DFT results

Compound; Symmetry; System; Functional; Remark; Calculated band-gap energy [eV]; measured
BiBaSe2F; P4/nmm, tetragonal; +1.5% axial strain in the [110] direction; HSE06; -; 1.10; -
AgIr; Pm-3m, cubic; -; r²SCAN; -; 0.00; -
Ga2Ti3Zr3; P-6m2, hexagonal; -; LDA; -; 0.00; -
Hg4S2SeTe; I-42m, tetragonal; -; HSEsol; -; 0.00; -
Sn2GeS6; R-3, rhombohedral; -; r²SCAN+rVV10; -; 1.51; -
SnAg2BaSe4; P-42c, tetragonal; -; HSE06; doubtful: the cell's symmetry or starting geometry may have kept it from a lower structure; 0.00; SnAg2BaSe4 (orthorhombic, I222): band gap 1.42 eV
Ga2Al3NP4; R3m; on the lattice of Ga2Al3NAs4; r²SCAN; -; 0.45; -
Y4Si5Ge; C2/m, monoclinic; -1% axial strain in the [001] direction; r²SCAN; -; 0.00; -
Sc2Ba2O5; Pbam, orthorhombic; under an applied pressure of 8 GPa; GGA-PBEsol; -; 2.87; -
SnVSe3Te; Pm, monoclinic; lattice fixed to that of VPtSe3Te; PBEsol+DMFT; -; 0.00; -
Ge4SSe3; P4/mmm, tetragonal; -; LDA; -; 0.00; GeS0.25Se0.75 (alloy, Pnma): band gap 1.27 eV (nanostructure, diffuse reflectance)
Ga2Cu3Pt3; Pmmm, orthorhombic; -; optB86b-vdW; -; 0.00; -
Pt6Mn5Fe; C2/m; -; HSE06; -; 0.00; -
La8Sb3As2S3; C2/m, monoclinic; uniaxial ε_[001] = +1%, ε⊥ = 0; HSEsol+SOC; -; 0.00; -
Pb6STe5; C2/m, monoclinic; -; HSE06; -; 1.02; -
GaHgLa; P6_3/mmc, hexagonal; -; HSE06; -; 0.00; -
AlIn2PAs2; Pm, monoclinic; -; AM05; -; 0.52; -
Al4GaN2P3; I-4m2, tetragonal; +1% axial strain in the [001] direction; vdW-DF-cx; -; 0.00; -
AlNi2V; P4/mmm, tetragonal; under biaxial strain of +2% in the (001) plane; HISS; -; 0.00; unstrained AlNi2V (Heusler, Fm-3m): band gap 0 eV (a metal, no gap)
Si4H8N2S2; C2/c, monoclinic; under biaxial strain of -2% in the (100) plane; r²SCAN+rVV10; -; 3.44; -
PdZrSi; Pnma, orthorhombic; -; HSEsol; -; 0.00; -
C12H16NiO2Se8; P-1; on the lattice of C12H16NiO2S8; HSE06+D3(BJ); -; 0.85; -
sulphur; P4_2/mnm, tetragonal; under an applied pressure of 4 GPa; HSE06+D3(BJ); -; 0.00; S (orthorhombic, Fddd) at ambient pressure: band gap 2.6 eV
Hf3VS2Se6; P3m1; -; HSE06; -; 0.00; -